Calculated properties

ordered Sn₀.₂₅Ge₀.₇₅O₂ (space group C2/m, #12), neutral O self-interstitial (Oᵢ), supercell size: 36 atoms by HSE06 hybrid DFT → theoretical widest gap near the Fermi level 3.605 eV, theoretical gap between filled and empty levels 3.605 eV
CaZrP (space group P4/nmm, #129) by r2SCAN meta-GGA → energy of formation -1.07 eV/atom
Ru₅Ir₃AgCu (space group P3m1, #156) by AM05 (remark: doubtful: it includes the strain energy of another functional's geometry) → energy of formation 0.17 eV/atom
(010)-oriented RuAgO₄ surface (space group P-1, #2), 9.6 Å slab by r2SCAN+D3(BJ)-ATM → density of states within about 0.2 eV of the Fermi level 0.324 states/eV per atom
Ni5SnAs2, (001) film, about 11 Å thick (on the ordered crystal's own axes), with Sb for the outermost As by r2SCAN meta-GGA → work function 4.73 eV
(110)-oriented GaAlGe surface (space group F-43m, #216), 6.6 Å slab by DFT (PBEsol) → work function 4.30 eV
(010)-oriented Pb₂SnS₃ surface (space group Pmmn, #59), 18.6 Å slab by revTPSS (remark: doubtful: it includes the strain energy of another functional's geometry) → surface energy 0.31 J/m2
Pd₂AgSn (space group P4/mmm, #123), Cd atom occupying a Pd lattice site (Cd_Pd) (next to 8 Pd and 4 Sn), substituted fraction x = 1/16 by r2SCAN meta-GGA → substitution energy 0.47 eV
BaPb2F5I (space group P4/nmm), Sn substituting for Pb (4-fold site), 1 in 8 by DFT (PBEsol) (remark: doubtful: the cell isn't fully relaxed) → theoretical widest gap near the Fermi level 2.619 eV, theoretical gap between filled and empty levels 2.619 eV
Na₃Mn₂SbO₆ (space group C2/m, #12), Zn atom occupying a Mn lattice site (Zn_Mn), substituted fraction x = 1/6 by HSE06 hybrid DFT → lattice constant a 5.474 Å, lattice constant b 9.447 Å, lattice constant c 5.705 Å, mean distance from the doped site to its 6 nearest neighbours 2.173 Å, change in volume per atom -0.773 %
(001)-oriented PdHg surface (space group P2₁3, #198), 10.4 Å slab by WC → density of states within about 0.2 eV of the Fermi level 0.318 states/eV per atom
ordered Ba₀.₅Sr₀.₅Bi₂O₆ (space group C2/m, #12) by vdW-DF (remark: doubtful: it includes the strain energy of another functional's geometry) → energy of mixing from SrBi2O6 and BaBi2O6 in the P-31m structure 5.028 meV/atom
(11-20)-oriented ordered Mg₀.₅Cd₀.₅Se₀.₇₅Te₀.₂₅ surface (space group R3m, #160), 6.5 Å slab by DFT (PBEsol) → ionization energy 5.61 eV
CaCu3Sn4O12 (space group Im-3), neutral Sn vacancy, 40-atom cell, from the pure elements by DFT (PBEsol) → defect formation energy 6.20 eV
CuGa₂PSeS (space group C222₁, #20) by DFT (PBEsol) → mean electron mass 0.08 m_e
Ru3Co5Si8 (space group R3) by r2SCAN meta-GGA → lattice constant a 6.405 Å, lattice constant c 15.70 Å
CuCr₅Se₈ (space group I-4m2, #119), Co atom occupying a Cr lattice site (Co_Cr) (4-fold site), substituted fraction x = 1/10 by DFT (PBEsol) → density of states within about 0.4 eV of the Fermi level 0.434 states/eV per atom, spin polarisation near the Fermi level 28.53 %, net spin moment of the cell 27.66 μB, largest spin moment on one atom 3.232 μB
ordered CaMg₀.₅Hg₁.₅O₃ (space group C2/m, #12) by revPBE0 → shear modulus (Hill average) 23.68 GPa, Young's modulus (Hill average) 64.29 GPa, highest zone-centre vibration of the computed cell 673.4 cm⁻¹, energy of mixing from MgHgO2 and CaHgO2 in the R-3m structure 17.42 meV/atom, Poisson's ratio (Hill average) 0.357, longitudinal speed of sound in a polycrystal 3.970 km/s
W₂Rh₉Ga (space group P4/mmm, #123), In atom occupying a Ga lattice site (In_Ga), substituted fraction x = 1/4 by r2SCAN+D3(BJ)-ATM → substitution energy 0.43 eV
SrLa2S2F4 (space group I4/mmm), Bi substituting for S, 1 in 8 by r2SCAN meta-GGA → substitution energy 5.08 eV
Pd₃NiSn₆ (space group P2₁/c, #14) by DFT (PBEsol) → density of states within about 0.4 eV of the Fermi level 0.424 states/eV per atom
ordered Tl₂S₀.₅Te₀.₅ (space group P-1, #2) by PET-MAD-S 1.6 (machine-learned potential) → shear modulus (Hill average) 9.44 GPa, Young's modulus (Hill average) 23.89 GPa, Poisson's ratio (Hill average) 0.265, longitudinal speed of sound in a polycrystal 1.923 km/s, transverse speed of sound in a polycrystal 1.088 km/s, elastic Debye temperature 111.3 K
YBiV2O8 (space group I-4m2), (100) surface, 10.8 Å film by DFT (PBEsol) → theoretical band gap 2.67 eV; vs experiment: bulk Bi0.5Y0.5VO4 (alloy, I41/amd): band gap 2.7 eV (diffuse reflectance onset)
hexagonal beta-CuCNS, Al atom occupying a Cu lattice site (Al_Cu), substituted fraction x = 1/18 by GAM → net spin moment of the cell 2 μB, largest spin moment on one atom 0.142 μB